First-principles data

| Formula | Space group | experiment | Theory | Remark | Formation enthalpy [eV per atom] |
|---|---|---|---|---|---|
| bismuthinite (Bi2S3) | Pnma | formation enthalpy = -143.1 kJ/mol (298 K, tabulated standard enthalpy of formation) | optB86b-vdW | doubtful: it includes the strain energy of another functional's geometry | -0.52 |
| WCu3Al4 | Cmmm | - | MACE-MPA-0 (machine-learned potential) | - | -0.14 |
| Ga3 In1 S2 Te2 | P3m1 | - | rVV10 | - | -0.42 |
| ordered Hf$_{0.5}$Zr$_{0.5}$W$_2$ | F$\bar{4}$3m | - | TPSS | - | -0.14 |
| Ba2 O4 Pt1 | Pbam | - | SevenNet-l3i5 (machine-learned potential) | - | -1.67 |
| In1 Rh2 Sn1 | P4/mmm | - | DFT (r2SCAN) | - | -0.42 |
| O4 Sb1 V1 | I4$_1$/amd | - | rSCAN | doubtful: it includes the strain energy of another functional's geometry | -2.02 |
| ordered Mg$_2$Si$_{0.5}$Ge$_{0.5}$ | R$\bar{3}$m | - | PET-OMAD-S (machine-learned potential) | - | -0.22 |
| Hf1 In1 Se1 | P4/nmm | - | vdW-DF3-opt2 | - | -0.64 |
| Cd1 Te6 Zn5 | R3m | - | r2SCAN+rVV10 | - | -0.51 |
| Co1 Ni7 | Fm$\bar{3}$m | - | TM | - | 0.00 |
| Al2 Ba1 Mg6 | P4/mmm | - | hybrid DFT (HSE06) | - | -0.10 |
| Cd1 Cu1 Ga1 S3 | Cm | - | DFT (PBEsol) | - | -0.61 |
| Ga1 K1 Se4 Zn2 | I$\bar{4}$ | - | DFT (PBEsol) | - | -0.61 |
| Mg1 Sc8 Zn1 Zr2 | I4/mmm | - | vdW-DF-cx | doubtful: it includes the strain energy of another functional's geometry | -0.03 |
| Be1 K1 Li1 Te2 | P3m1 | - | LAK | - | -0.77 |
| CaIrAl4Si2 | P4/mmm | - | PET-OMAD-S (machine-learned potential) | - | -0.55 |
| Sn4Pb | I4/m | - | optB88-vdW | - | 0.11 |
| Be2 Cd1 S4 Zn1 | Pc | - | WC | doubtful: it includes the strain energy of another functional's geometry | -0.90 |
| Rb3 S2 Se2 Ta1 | Fmm2 | - | AM05 | doubtful: it includes the strain energy of another functional's geometry | -1.14 |
| AlClI2 | P1 | - | HSE06+D3(BJ) | - | -1.26 |
| stannite Cu$_2$ZnSiTe$_4$ | I$\bar{4}$2m | - | LAK | doubtful: it includes the strain energy of another functional's geometry | -0.24 |
| La3Sn2Ga | P-3m1 | - | hybrid DFT (HSE06) | - | -0.70 |
| Rh6 Ta1 V1 | P4/mmm | - | optB86b-vdW | - | -0.49 |